Calculated properties

According to rSCAN, NaTlMnH6 in F-43m (remark: not the ground state; doubtful: it includes the strain energy of another functional's geometry) has a formation energy per atom of 0.04 eV atom⁻¹.
According to HSE, AgCu in P4/mmm (remark: doubtful: it includes the strain energy of another functional's geometry) has a formation energy per atom of 0.08 eV atom⁻¹.
According to HSE, tetragonal MgAg₂Zn in P4/mmm, No. 123 has a formation energy per atom of -0.14 eV atom⁻¹.
At the DFT-LDA level, cubic TiNi₃ in Fm3̄m, No. 225 shows a formation energy per atom of -0.34 eV atom⁻¹. Experiment gives TiNi3 (P63/mmc) a formation enthalpy of -169 kJ/mol (by direct synthesis calorimetry).
At the HSE level, trigonal CdHg₅SSe₅ in P3m1, No. 156 shows a formation energy per atom of -0.37 eV atom⁻¹.
According to PET-MAD-S 1.6 (machine-learned potential), hexagonal InGeP in P6₃mc, No. 186 has a formation energy per atom of 0.05 eV atom⁻¹.
According to PET-OMAD-S (machine-learned potential), triclinic Sb₄As₂SeS₂ in P1, No. 1 (P1 site ordering) has a formation energy per atom of -0.09 eV atom⁻¹.
According to DFT-LDA, monoclinic AgPAsN in C2, No. 5 (ordering with C2 symmetry, 36% of pairs unlike) (remark: doubtful: it includes the strain energy of another functional's geometry) has a formation energy per atom of 0.05 eV atom⁻¹.
At the PET-OMat-S (machine-learned potential) level, tetragonal IrRhSn₄ in P4/mmm, No. 123 shows a formation energy per atom of -0.36 eV atom⁻¹.
At the r²SCAN level, rhombohedral CdIrF₆ in R3̄, No. 148 shows a formation energy per atom of -1.98 eV atom⁻¹.
At the r2SCAN+SOC level, orthorhombic Ag₂SiTe₃ in Imm2, No. 44 shows a formation energy per atom of -0.08 eV atom⁻¹.
According to r²SCAN, trigonal BaCaRu₂O₆ in P3m1, No. 156 has a formation energy per atom of -1.94 eV atom⁻¹.